In experiments on MoCl3 (C2/c), the volume is 22.32 Å³/atom (diffraction). DFT-PBE predicts that MoCl3 (Pmmn, #59) has a volume of 32.4 Å³/atom.
DFT (r2SCAN) predicts that LuNi3Zn2 (P6/mmm, #191) has a volume of 14.0 Å³/atom.